Calculated properties

We ran r2SCAN+rVV10 on BiScSe3 [#148] and found that its atomic volume is 27.2 A^3/atom. When TiNi9Si2 [#123] is calculated with r²SCAN, the atomic volume is 10.7 A^3/atom. When P2O5 [Pmn21] is calculated with r2SCAN+rVV10, the atomic volume is 13.8 A^3/atom. Experimentally, P2O5 (Pnma) has a volume of 11.50 Å³/atom (233 K, diffraction). When YbVO2 [Fd-3m] is calculated with r²SCAN, the atomic volume is 11.6 A^3/atom. We ran r2SCAN+rVV10 on NbCo2CdP3 [#11] and found that its atomic volume is 14.7 A^3/atom. When GeSi [Pmma] is calculated with r2SCAN+rVV10, the atomic volume is 21.2 A^3/atom. When Cu5MoO4 [#147] is calculated with r²SCAN, the atomic volume is 13.5 A^3/atom. When Zr3TaN4 [#221] is calculated with r²SCAN, the atomic volume is 11.7 A^3/atom. When Cu2SiO4 [R-3] is calculated with r2SCAN+U, the atomic volume is 11.2 A^3/atom. We ran r²SCAN on RuN2 [#58] and found that its atomic volume is 9.0 A^3/atom. We ran r²SCAN on Mg2O [#187] and found that its atomic volume is 13.4 A^3/atom. When In3Ti2N5 [#147] is calculated with r²SCAN, the atomic volume is 13.2 A^3/atom.